First-principles data

r²SCAN+rVV10 predicts that CsRb3Se2 (space group Pmc21, no. 26) (300 K) has a κ_lat of 0.48 W/mK, an isotope-pure lattice thermal conductivity (LTC) of 0.48 W/mK, a lattice contribution to the thermal conductivity with 100 nm grains of 0.43 W/mK, a lattice thermal diffusivity αL of 0.45 mm²/s, a constant-volume volumetric heat capacity ρc_v of 1.05 MJ/(m³ K) and an anharmonic phonon line width in % of frequency (heat-capacity-weighted average) of 6.0. r2SCAN predicts that SrAl2As2O7 (space group R32) (at 600 K) has a κL along a of 2.5 W/mK, a κph ∥ b of 2.5 W/mK and a LTC along the c-axis of 1.9 W/mK. r2SCAN predicts that TlPt2S3 (space group P-3m1) (at 300 K) has a κ_lat of 2.2 W/mK, an isotope-pure lattice thermal conductivity (LTC) of 2.2 W/mK, a lattice contribution to the thermal conductivity with 100 nm grains of 1.7 W/mK, a lattice thermal diffusivity αL of 1.3 mm²/s, a constant-volume volumetric heat capacity ρc_v of 1.68 MJ/(m³ K) and an anharmonic phonon line width in % of frequency (heat-capacity-weighted average) of 1.6. r²SCAN+U predicts that Ba2Co(AsO4)2 (space group P-1, no. 2) (300 K) has a κL along a of 2.4 W/mK, a κph ∥ b of 1.8 W/mK and a LTC along the c-axis of 1.7 W/mK. r²SCAN+rVV10 gives SrCaP2 (space group P-62m, no. 189) (300 K) a κ_lat of 5.7 W/mK, an isotope-pure lattice thermal conductivity (LTC) of 5.7 W/mK, a lattice contribution to the thermal conductivity with 100 nm grains of 3.6 W/mK, a lattice thermal diffusivity αL of 3.8 mm²/s, a constant-volume volumetric heat capacity ρc_v of 1.47 MJ/(m³ K) and an anharmonic phonon line width in % of frequency (heat-capacity-weighted average) of 1.4. r2SCAN gives BaIn2O4 (space group Pnma, no. 62) (300 K) a κ_lat of 6.2 W/mK, an isotope-pure lattice thermal conductivity (LTC) of 6.2 W/mK, a lattice contribution to the thermal conductivity with 100 nm grains of 4.2 W/mK, a lattice thermal diffusivity αL of 2.5 mm²/s, a constant-volume volumetric heat capacity ρc_v of 2.45 MJ/(m³ K) and an anharmonic phonon line width in % of frequency (heat-capacity-weighted average) of 2.2. r²SCAN+rVV10 predicts that Sb2S3 (space group C2/m, no. 12) (300 K) has a κL along a of 1.1 W/mK, a κph ∥ b of 4.4 W/mK and a LTC along the c-axis of 0.55 W/mK. Experimentally, Sb2S3 (Pnma) has a thermal conductivity of 1.3 W/(m K) (300 K). r2SCAN predicts that Ca2Mg(BO3)2 (space group C2/m) (at 300 K) has a κL along a of 4.0 W/mK, a κph ∥ b of 4.1 W/mK and a LTC along the c-axis of 3.6 W/mK.